Calculated properties

ordered GaP$_{0.75}$As$_{0.25}$ (I$\bar{4}$2m) | GGA-PBEsol | conduction-band effective mass: 0.34 mₑ
delafossite AgInO$_{2}$, biaxially strained by +1% in the (0001) plane | GGA-PBEsol | a: 3.312 Å | cell length c: 18.71 Å | crystal density: 7.139 g/cm^3 | mean NN distance: 2.092 Å | shortest O–X distance (X in the first shell): 2.061 Å | largest O–ligand distance in the first coordination shell: 2.185 Å; vs experiment: unstrained AgInO2 (3-layer polytype, R-3m): a = 3.276, c = 18.875 Å (powder X-ray diffraction)
TaS$_{2}$, two-dimensional crystal, using the TaSe$_{2}$ cell parameters | GGA-PBE | minimum optical phonon frequency ω$_{min}$ at the Γ point (imaginary modes negative): 179.4 cm-1
LiInS$_{2}$ (P3m1) | LDA | conduction-band effective mass: 0.16 mₑ
Ba2SrTi3O9 (Cmmm), -1.5% biaxial strain in the (001) plane | GGA-PBEsol | largest O–ligand distance in the first coordination shell: 1.996 Å | ε$_{⊥}$ (normal to the (001) plane): 1.067 %
CuAl (Pm$\bar{3}$m) | GGA-PBEsol | DOS near E$_{F}$ (about ±0.2 eV): 0.323 states/eV per atom | average v$_{F}$: 8.491 10⁵ m/s | C$_{11}$: 121.1 GPa | C$_{12}$: 131.1 GPa | C$_{44}$: 52.61 GPa
NbPO$_{5}$ (P4/nmm), +6.75% [001]/[100] shear strain | GGA-PBE | conduction-band effective mass: 1.73 mₑ
CrMoN$_{2}$ (P$\bar{3}$m1) | r²SCAN | V/N: 9.1 Å^3/atom
HfNb (P2$_{1}$/m), using the TaNb cell parameters | GGA-PBEsol | mean NN distance: 2.784 Å | average distance from the Hf site to its 14 nearest neighbors: 3.032 Å
MgZn$_{2}$O$_{3}$ (P3m1), 12 GPa | GGA-PBEsol | conduction-band effective mass: 0.22 mₑ
ordered Cd$_{3}$P$_{0.5}$As$_{1.5}$ (R$\bar{3}$m) | SevenNet-0 (machine-learned potential) (remark: without LO-TO splitting) | highest optical phonon frequency at Γ: 178 cm-1
Bi$_{2}$RuAlO$_{6}$ (Fm$\bar{3}$m) | r²SCAN | DOS near E$_{F}$ (about ±0.2 eV): 0.319 states/eV per atom | spin polarization ratio near the Fermi energy: -87.09 %
Zn$_{5}$S$_{3}$SeTe (Imm2), biaxially strained by -1.5% in the (001) plane | WC (remark: doubtful) | directionally averaged hole effective mass (harmonic mean): 0.452 mₑ
LiNbO3-type LiTaO$_{3}$, biaxially strained by +0.75% in the (0001) plane | LDA | theoretical smallest valence-to-conduction band gap at the same k-point: 3.687 eV; vs experiment: unstrained LiTaO3 (R3c): smallest direct gap = 4.9 eV (298 K)
Cd$_{3}$CoC$_{4}$O$_{12}$ (R$\bar{3}$) | r²SCAN | net magnetization: 0.15 μB per atom
CuS (P4$_{2}$/mmc) | GGA-PBEsol (remark: without LO-TO splitting) | highest optical phonon frequency at Γ: 349 cm-1; vs experiment: CuS (hexagonal covellite, P63/mmc): highest zone-centre phonon = 471 cm⁻¹ (film, Raman spectroscopy)
W$_{2}$MoO$_{9}$ (Cmmm), biaxially strained by -4.5% in the (010) plane | GGA-PBE | theoretical smallest valence-to-conduction band gap at the same k-point: 0.921 eV
WMo3N2 (Imm2), +1.6% biaxial strain in the (100) plane | GGA-PBE | DOS near E$_{F}$ (about ±0.2 eV): 0.541 states/eV per atom | energy relative to the unstrained structure: 11.04 meV/atom | average in-plane stress (tensile positive): 8.868 GPa
GeSi$_{13}$ (R3m), biaxially strained by -2% in the (0001) plane | PET-OMAD-S (machine-learned potential) | V/N: 19.6 Å^3/atom
Fe$_{2}$Co$_{5}$Pd$_{3}$ (P3m1) | SevenNet-0 (machine-learned potential) | heat of formation: 0.13 eV/atom
ordered Ga$_{0.5}$Al$_{0.5}$N (P3m1), biaxially strained by +0.8% in the (0001) plane | r²SCAN | conduction-band effective mass: 0.27 mₑ
Li$_{2}$TaNbO$_{6}$ (R3), 4 GPa | GGA-PBEsol | ε$_{s}$: 38.0
Ba$_{2}$AlNbO$_{6}$ (Fm$\bar{3}$m) | SevenNet-0 (machine-learned potential) | heat of formation: -2.92 eV/atom
TiGeSi$_{4}$N$_{8}$ (F$\bar{4}$3m) | GGA-PBEsol | ε$_{s}$: 15.1